r2SCAN+rVV10 run on B2 CuPd (#221) (remark: doubtful: it includes the strain energy of another functional's geometry) finished: formation energy = -0.13 eV/atom [expt.: formation enthalpy = -25.3 kJ/mol]
TPSS run on TiRhPdAg (Pmmm) (remark: doubtful: it includes the strain energy of another functional's geometry) finished: formation energy = -0.42 eV/atom
vdW-DF2 run on trigonal Ga₂CoRh₃ (#164) (remark: doubtful: it includes the strain energy of another functional's geometry) finished: formation energy = -0.16 eV/atom
r²SCAN run on TiNbMoRu (F-43m) finished: formation energy = -0.39 eV/atom